DFT results

Crystal	Space group	System	Theory	Result	experimental value
Sn	Pm-3m	started as R-3m	PET-OMat-S (machine-learned potential)	volume per atom 29 Å3/atom	Sn (I41/amd): volume = 27.05 Å³/atom (diffraction)
InSbSe4	Cmmm	-	DFT-PBEsol	near-Fermi-level density of states (DOS, window half-width ≈ 0.2 eV) 0.544 states/eV per atom	-
scandium gallium yttrium nitride (ScGa2Y3N6)	C2/m, #12	-	DFT-PBEsol	calculated energy gap 0.8 eV	-
scheelite LaNbO4	-	+1.5% equibiaxial strain in (001)	DFT-PBEsol	unit-cell edge length a 5.453 Å; cell length c 11.36 Å; ρ 5.815 g/cc; average nearest-neighbor distance ⟨d_NN⟩ 1.974 Å; shortest bond length from La to its first coordination sphere 2.483 Å; largest La–ligand distance in the first coordination shell 2.524 Å	unstrained LaNbO4 (monoclinic, C2/c): density = 5.906 g/cm³ (powder, X-ray density, XRD unit cell)
beta-MnO2	P42/mnm	+2.4% biaxial strain in the (001) plane	DFT-r2SCAN	maximum local spin moment 2.412 μ_B; E(ε) − E(0) 14.69 meV/atom; mean biaxial stress (tension positive) 10.31 GPa	unstrained MnO2 (P42/mnm): ordered moment = 2.34 μB (for Mn)
WS3	Imma	+1% biaxial strain in the (010) plane	DFT-PBEsol	unit-cell edge length a 6.778 Å; length of lattice vector b 8.106 Å; cell length c 5.556 Å; ρ 6.092 g/cc; average nearest-neighbor distance ⟨d_NN⟩ 2.293 Å; shortest bond length from W to its first coordination sphere 2.331 Å	-
Sc2InAl2N5	Immm	+3% uniaxial strain along [100]	DFT-PBEsol	hole effective mass m_h* harmonically averaged over directions 0.579 m₀; E(ε) − E(0) 10.97 meV/atom; longitudinal stress in uniaxial tension (+) or compression (−) 11.09 GPa	-
ThPb3	Pm-3m	-	DFT-r2SCAN	G_VRH 19.18 GPa; Hill-averaged Young's modulus 52.32 GPa; C11 78.23 GPa; C12 56.75 GPa; C44 28.27 GPa; isotropic Poisson ratio (VRH) 0.364	-